Calculated properties

* RbCaF3 (space group Pm-3m): HSEsol lattice constant a 4.421 Å; vs experiment: a = 4.45 Å (cubic perovskite)
* YNiAl2 (space group Cmcm): r2SCANh lattice constant a 4.017 Å, lattice constant b 10.317 Å, lattice constant c 6.817 Å
* hcp Tc: LAK lattice constant a 2.767 Å, lattice constant c 4.440 Å; vs experiment: a = 2.743, c = 4.4 Å (hexagonal)
* trirutile ZnTa₂O₆: DFT (PBE) lattice constant a 4.796 Å, lattice constant c 9.246 Å
* hexagonal Zr₅Sn₃ (space group P6₃/mcm, No. 193): DFT (PBEsol) lattice constant a 8.438 Å, lattice constant c 5.731 Å; vs experiment: a = 8.46, c = 5.78 Å (D8_8 type, single crystal, X-ray diffraction)
* orthorhombic HoCoO₃: HSE06 hybrid DFT lattice constant a 5.374 Å, lattice constant b 7.315 Å, lattice constant c 5.101 Å; vs experiment: a = 5.416, b = 7.375, c = 5.144 Å (diffraction, on the paper's own axes)
* Cs2SnP2Se6 (space group P21/c): vdW-DF2 lattice constant a 10.479 Å, lattice constant b 13.068 Å, lattice constant c 11.858 Å, cell angle β 93.83 degrees
* β-NiS: BLYP lattice constant a 9.797 Å, lattice constant c 3.229 Å; vs experiment: a = 9.607, c = 3.143 Å (millerite)
* orthorhombic Li₂Mo₂O₅(SeO₃)₂ (space group Pmn2₁, No. 31): rev-vdW-DF2 lattice constant a 8.301 Å, lattice constant b 16.703 Å, lattice constant c 19.266 Å
* hexagonal LaCu₂ (space group P6/mmm, No. 191): revPBE+D3 lattice constant a 4.299 Å, lattice constant c 3.626 Å; vs experiment: a = 4.346, c = 3.807 Å (diffraction)
* Fe2P-type Pt2Ge (space group P-62m): DFT-LDA lattice constant a 6.712 Å, lattice constant c 3.442 Å; vs experiment: a = 6.68, c = 3.53 Å (Fe2P type)
* beta-BeI₂: vdW-DF-cx lattice constant a 12.089 Å, lattice constant c 21.411 Å; vs experiment: a = 12.19, c = 21.325 Å (diffraction)
* orthorhombic CoB (space group Pnma, No. 62): vdW-DF3-opt2 lattice constant a 5.137 Å, lattice constant b 3.057 Å, lattice constant c 3.898 Å; vs experiment: a = 5.25, b = 3.042, c = 3.956 Å (powder X-ray diffraction, on the paper's own axes)
* orthorhombic La₃CuO₂S₃ (space group Pnma, No. 62): optB88-vdW lattice constant a 14.071 Å, lattice constant b 3.939 Å, lattice constant c 12.545 Å; vs experiment: a = 14.032, b = 3.934, c = 12.521 Å (diffraction, on the paper's own axes)
* hexagonal Mn5Si3 (space group P63/mcm): vdW-DF2 lattice constant a 7.008 Å, lattice constant c 4.900 Å; vs experiment: a = 6.898, c = 4.802 Å (hexagonal D8_8)
* hexagonal SmPd₂Al₃ (space group P6/mmm, No. 191): r2SCANh lattice constant a 5.417 Å, lattice constant c 4.186 Å; vs experiment: a = 5.397, c = 4.199 Å (single crystal, 20 K, single-crystal neutron diffraction)